Task: estimate the G0W0 with spin-orbit coupling result for RbGeSiH (space group Pmn21).
Answer: calculated band gap 1.93 eV

Q: What does DFT (r2SCAN) give for Tl$_4$As$_2$O$_7$ (space group P$\bar{3}$m1)?
A: The calculated band gap is 2.90 eV.

Task: estimate the hybrid DFT (HSE06) result for MgTaO(PO$_4$)F$_2$ (space group Cmce).
Answer: calculated band gap 5.37 eV

Q: What does hybrid DFT (HSE06) give for beta-K2SO4-type Cs$_2$ZnCl$_4$?
A: The calculated band gap is 6.11 eV.

Task: estimate the r2SCAN+rVV10 result for LiIn$_3$ (space group Pm$\bar{3}$m).
Answer: calculated band gap 0.00 eV

Q: What does DFT (r2SCAN) give for BaSi$_2$B$_2$O$_8$ (space group P$\bar{3}$)?
A: The calculated band gap is 5.89 eV.

Q: What does DFT (r2SCAN) give for Cu$_2$SbAsS$_4$ (space group P2$_1$/c)?
A: The calculated band gap is 0.87 eV.

Task: estimate the hybrid DFT (HSE06) result for Zn$_2$InAsSe$_2$ (space group P3m1).
Answer: calculated band gap 1.12 eV

Q: What does GW (G0W0@r2SCAN) give for KAg$_2$PS$_4$ (space group I$\bar{4}$2m)?
A: The calculated band gap is 2.49 eV.
When KAg2PS4 (I-42m) is measured, the band gap is 2.92 eV (powder, optical absorption edge).

Q: What does DFT (r2SCAN) give for cubic KAlO$_2$?
A: The calculated band gap is 3.71 eV.

Q: What does DFT (PBEsol) give for Li2Au2Sn (space group R-3m)?
A: The calculated band gap is 0.00 eV.

Q: What does hybrid DFT (HSE06) give for SnGeO$_3$ (space group R$\bar{3}$)?
A: The calculated band gap is 3.08 eV.